{"formula": "LiCu2O2", "sg": "Pnma", "xc": "r2SCAN+rVV10", "site magnetic moment (max.) [μB]": 0.61, "magnetization [T]": 0.00, "energy change from FM to the most stable non-FM ordering [meV per magnetic atom]": -6, "expt.": "ordered moment 0.85 μB (orthorhombic, for Cu, NMR and neutron diffraction)"}
{"formula": "calcium gadolinium palladium arsenide (CaGdPd₂As₂)", "sg": "Pmn2₁", "xc": "DFT-r2SCAN", "remark": "the magnetic order is undecided", "site magnetic moment (max.) [μB]": 7.05, "magnetization [T]": 0.00, "magnitude of the spin polarisation of the Fermi-level density of states [%]": 0.00, "energy change from FM to the most stable non-FM ordering [meV per magnetic atom]": -3}
{"formula": "L12 MnPt3", "sg": "Pm-3m", "xc": "DFT-r2SCAN", "site magnetic moment (max.) [μB]": 4.06, "magnetization [T]": 0.89, "magnitude of the spin polarisation of the Fermi-level density of states [%]": 22, "energy change from FM to the most stable non-FM ordering [meV per magnetic atom]": 29, "expt.": "ordered moment 3.6 μB (for Mn, 77 K, neutron diffraction with magnetization), saturation magnetisation 0.8 T (AuCu3 type, 80 K)"}
{"formula": "potassium sodium manganese oxide (K₂NaMnO₄)", "sg": "P2₁/m", "xc": "r2SCAN+U", "remark": "the magnetic order is undecided", "site magnetic moment (max.) [μB]": 1.54, "magnetization [T]": 0.18, "energy change from FM to the most stable non-FM ordering [meV per magnetic atom]": 0.0}